GdS2 (No. 14), Bi substituting for S (next to 5 Gd), 1 in every 16 substituted
functional: DFT-HSE06
computed widest gap in the density of states around EF: 0.597 eV
computed energy separation between the highest filled and lowest empty states: 0.597 eV
net magnetic moment of the simulation cell (spin only): 55 μ_B
maximum atom-resolved spin moment: 6.871 μ_B

kesterite-type ZnCu2GeS4, Ca substituting for Zn, 1 in every 5 substituted
functional: r2SCAN0
computed widest gap in the density of states around EF: 3.070 eV
computed energy separation between the highest filled and lowest empty states: 3.070 eV
lab value: undoped ZnCu2GeS4 (I-4): band gap 2.07 eV (300 K, optical transmission)

MoN2 (P-6m2)
functional: DFT-HSE06
computed widest gap in the density of states around EF: 1.301 eV
computed energy separation between the highest filled and lowest empty states: 1.301 eV

HgAg4Ge2S7 (No. 9), Au substituting for Ag (site 2 of 4), 1 in every 8 substituted
functional: OFR2
computed widest gap in the density of states around EF: 0.871 eV
computed energy separation between the highest filled and lowest empty states: 0.871 eV